{"formula": "SbVO₄", "sg": "#88", "xc": "HSE", "calculated band gap [eV]": 2.02}
{"formula": "Ta₅In₃", "sg": "#65", "xc": "HSE", "calculated band gap [eV]": 0.00}
{"formula": "Cu₂Cr₃TaS₈", "sg": "#166", "case": "magnetic moments in a 120° arrangement", "xc": "HISS", "remark": "doubtful", "calculated band gap [eV]": 0.49}
{"formula": "PAuF₆", "sg": "#225", "xc": "HSE", "calculated band gap [eV]": 3.34}
{"formula": "BaNa₂GeSSe₃", "sg": "#1", "xc": "GW (G₀W₀@r2SCAN)", "calculated band gap [eV]": 3.48}
{"formula": "MoSnS2Se2", "sg": "C2/m", "xc": "HSE", "calculated band gap [eV]": 0.00}
{"formula": "TaTi₃Se₆Te₂", "sg": "#187", "xc": "HSE06+D3(BJ)", "calculated band gap [eV]": 0.00}
{"formula": "C₂Si₃", "sg": "#74", "case": "at a pressure of 4.5 GPa", "xc": "LAK", "calculated band gap [eV]": 0.00}
{"formula": "Ag₃AsO₄", "sg": "#218", "case": "at a pressure of 8 GPa", "xc": "r²SCAN", "calculated band gap [eV]": 0.00, "experiment": "Ag3AsO4 (P-43n) at ambient pressure: band gap 1.55 eV (powder, diffuse reflectance)"}
{"formula": "GaAlAsSb", "sg": "#26", "xc": "HSE", "calculated band gap [eV]": 0.86}
{"formula": "C₆Br₄O₆Ru₂", "sg": "#12", "xc": "r2SCAN0+SOC", "calculated band gap [eV]": 4.46}
{"formula": "Hf₃ZnO", "sg": "#63", "xc": "HSE", "calculated band gap [eV]": 0.00}
{"formula": "TiCo", "sg": "#123", "case": "lattice fixed to that of TiIr", "xc": "LDA", "calculated band gap [eV]": 0.00, "experiment": "unstrained TiCo (Pm-3m): band gap 0 eV (a metal, no gap)"}
{"formula": "ScZr5", "sg": "Cm", "case": "at 1 GPa", "xc": "HSE", "calculated band gap [eV]": 0.00}
{"formula": "Sr2CaPBi", "sg": "P4/mmm", "case": "at 6 GPa", "xc": "LDA", "calculated band gap [eV]": 0.00}
{"formula": "Hf2PdP", "sg": "Cmcm", "xc": "HSE", "calculated band gap [eV]": 0.00}
{"formula": "MgMn₂Hg₂Te₅", "sg": "#8", "case": "↑↓↑↓ spin stacking of (010) planes", "xc": "r²SCAN", "calculated band gap [eV]": 1.06}
{"formula": "Ba₂ZrSTe₂Se", "sg": "#71", "xc": "MS-PBEl", "calculated band gap [eV]": 0.30}
{"formula": "In2TaNbO8", "sg": "P2", "case": "+2.4% biaxial strain in the (010) plane, other dimensions held", "xc": "HSE06@PBE", "calculated band gap [eV]": 4.96}
{"formula": "V₄Co₅Sb₅", "sg": "#82", "xc": "PBEsol+U", "calculated band gap [eV]": 0.80}
{"formula": "LaHBrI", "sg": "#156", "xc": "HSE06+D3(BJ)", "calculated band gap [eV]": 4.32}
{"formula": "CH₃F", "sg": "#14", "case": "at a pressure of 4 GPa", "xc": "GW (G₀W₀@r2SCAN)", "remark": "doubtful: the cells may differ in a second way, such as a distortion that only some of them made, so their differences needn't come from the stated change", "calculated band gap [eV]": 11.26}
{"formula": "Ti2SSe3", "case": "sheet, on the lattice of Sn2SSe3", "xc": "r²SCAN", "remark": "doubtful: the cells may differ in a second way, such as a distortion that only some of them made, so their differences needn't come from the stated change", "calculated band gap [eV]": 0.68}
{"formula": "InZr₄SnN₄", "sg": "#8", "xc": "r²SCAN", "calculated band gap [eV]": 0.00}
{"formula": "ZrCo₂Sb", "sg": "#194", "xc": "HSE12", "calculated band gap [eV]": 0.00}
{"formula": "SnSi₄C₃Ge₂", "sg": "#44", "case": "+1% biaxial strain parallel to (100), zero out-of-plane strain", "xc": "r2SCAN+rVV10", "calculated band gap [eV]": 0.00}
{"formula": "CaMgSi₂P₄", "sg": "#82", "xc": "DD-RSH-CAM", "calculated band gap [eV]": 1.94}
{"formula": "LiY₂Cu₂", "sg": "#127", "case": "at a pressure of 8 GPa", "xc": "HSE", "calculated band gap [eV]": 0.00}
{"formula": "Ge5C3", "sg": "P-43m", "xc": "B3LYP", "calculated band gap [eV]": 0.68}
{"formula": "C₁₄H₂₄Si₂", "sg": "#12", "xc": "r2SCAN+D3(BJ)", "calculated band gap [eV]": 4.88}
{"formula": "CdHgZn₂S₄", "sg": "#121", "xc": "GLLB-SC", "calculated band gap [eV]": 2.02}
{"formula": "CaCoNiGe₂", "sg": "#131", "xc": "HSE", "calculated band gap [eV]": 0.00}